First-principles data

Compound; Space group; Method; Result; expt.
L12 TaRh3; -; r²SCAN; "calculated density 14.10 g cm⁻³; energy above the convex hull of competing phases -104 meV/atom; E_coh per atom 6.72 eV per atom; Fermi-level density of states 0.47 per eV per atom"; -
LuZnAlGe2; P-3m1; r²SCAN; magnetic moment 0.00 Bohr magnetons per atom; -
LaCo4B; P6/mmm; PBE; calculated Eg 0.00 eV; -
LiAgAl2S4; Pmn2_1, #31; r²SCAN; V/N 20.4 Å^3/atom; -
ZnAlAsTe; Pmn21; r2SCANh; calculated Eg 2.35 eV; -
Gd(OH)2Cl; P2_1/m, #11; r2SCAN+rVV10; V/N 11.8 Å^3/atom; volume = 12.00 Å³/atom (141 K, diffraction)
BaAg2SnS4; I222, #23; r2SCAN+rVV10; calculated Eg 0.72 eV; band gap = 1.88 eV (orthorhombic, single crystal)
B-type Pr2O3; -; r²SCAN; "calculated density 6.75 g cm⁻³; energy above the convex hull of competing phases 6 meV/atom"; Pr2O3 (hexagonal, P-3m1): density = 7.07 g/cm³ (printed as relative density)
Li2V3O7; P1, #1; r2SCAN+U; V/N 10.3 Å^3/atom; -
LiCuMgS2; P2/m; r2SCANh; enthalpy of formation -1.20 eV per atom; -
NaAgF3; Cc, #9; r²SCAN; "calculated density 4.35 g cm⁻³; energy above the convex hull of competing phases 19 meV/atom; E_coh per atom 3.29 eV per atom"; -
CsNbI4Cl2; C2; HSEsol; V/N 42.6 Å^3/atom; -